Within GAM, Mn substituting for Cd (next to 1 Se and 3 Te) in Cd2Hg2SeTe3 (Pm) (1 in 8) (remark: doubtful: it includes the strain energy of another functional's geometry) is found to have a substitution energy of 0.0 eV.
The (100) face of AlAg2BSe4 (I-4) (8.6 Å slab) was studied in r²SCAN, where its ionization energy equals 5.7 eV.
W3VNb4 (Cmmm) was studied in HISS, where its volume equals 16 Å³/atom.
CoMo4Ta5 (P4/mmm) was studied in EAM (force field) (remark: without LO-TO splitting), where its highest zone-center phonon frequency equals 213 cm-1.
The (11-20) face of Mg5CaAs4 (P-3m1) (8.6 Å slab) was studied in HSE, where its surface energy equals 0.8 J/m2.
Within WC, the neutral Ag vacancy (site 4 of 5) in In3Ag5 (P3m1) (32-atom cell, Ag-rich growth conditions) (remark: doubtful: it includes the strain energy of another functional's geometry) is found to have a formation energy of 0.8 eV.
Ti3Fe5RuSi2Ge (Cm) was studied in r²SCAN, where its formation energy equals -0.5 eV/atom.
A neutral Li-on-Co antisite defect in Co2LiO4 spinel (supercell size: 28 atoms) was studied in vdW-DF-cx, where its density of states within about 0.4 eV of the Fermi level equals 0.691 states/eV per atom, its spin polarisation near the Fermi level equals -51.61 %, its net spin moment of the cell equals 5.343 μB and its largest spin moment on one atom equals 0.612 μB.
Within GGA-PBEsol, Ba2YOsO6 (Fm-3m) (remark: not the ground state) is found to have a density of states within about 0.2 eV of the Fermi level of 0.307 states/eV per atom, a spin polarisation near the Fermi level of 33.66 % and a largest spin moment on one atom of 1.301 μB. Experiment gives Ba2YOsO6 (Fm-3m) an ordered moment of 1.65 μB (cubic ordered double perovskite, for Os, 3.5 K, magnetic neutron powder diffraction).
Nb3ScYC4 (Cm) was studied in r²SCAN, where its volume equals 14 Å³/atom.
Within MS-B86bl, YSi2 (P6/mmm) is found to have a density of states within about 0.4 eV of the Fermi level of 0.525 states/eV per atom.
The (100) surface of Co2ZrGe2 (I4/mmm) (3.8 Å film) was studied in r²SCAN, where its mean distance to the nearest neighbour equals 2.307 Å, its distance between the film's outermost nuclei equals 2.926 Å and its shortest distance between two atoms equals 2.270 Å.
Within GGA-PBEsol, the (100) surface of BaSr2Pd2 (Cmc21) (6.7 Å film) is found to have a work function of 2.6 eV.
A substitutional Sn impurity at the In site (6-fold site) in InAgNi2 (P-3m1) (1 out of 9) was studied in r²SCAN, where its density of states within about 0.4 eV of the Fermi level equals 0.756 states/eV per atom.
ordered Cd0.25Hg0.25Zn0.5Te (Pm) was studied in GGA-PBEsol, where its formation energy equals -0.3 eV/atom.
Within PET-OMAD-S (machine-learned potential), the (110) face of Au4HfMg3 (P4/mmm) (11.4 Å slab) is found to have a surface energy of 1.0 J/m2.
The (001) face of PbO (P212121) (13.0 Å slab) was studied in HISS, where its electron affinity equals 2.4 eV.
Within r²SCAN, a substitutional I impurity at the S site (6-fold site) in SnNb6S8 (P-3) (1 out of 16) is found to have a density of states within about 0.4 eV of the Fermi level of 0.266 states/eV per atom.
Within TM, ordered OsSi0.75Ge0.25 (R3) is found to have a volume of 14 Å³/atom.
Within HSE, a substitutional Hg impurity at the Ga site (site 1 of 2) in GaIn2Sb3 (P3m1) (1 out of 8) is found to have a calculated gap between filled and empty levels of 0.000 eV.
The neutral Pd vacancy (next to 2 Mn and 10 Pd) in Pd8Mn (I4/mmm) (27-atom cell, Mn-rich growth conditions) was studied in GGA-PBEsol, where its formation energy equals 1.5 eV.
A neutral Pt-on-Pd antisite in PtPdAl (Pnma) (24-atom cell) was studied in OFR2, where its density of states within about 0.4 eV of the Fermi level equals 0.340 states/eV per atom.
Within r²SCAN, a substitutional W impurity at the Mo site in MoCrNa2O4 (P2/m) (1 out of 4) (remark: doubtful) is found to have a largest spin moment on one atom of 2.582 μB.
Within TM, Cd substituting for Ga in Nb2GaC MAX phase (P63/mmc) (1 in 8) is found to have a density of states within about 0.4 eV of the Fermi level of 0.401 states/eV per atom.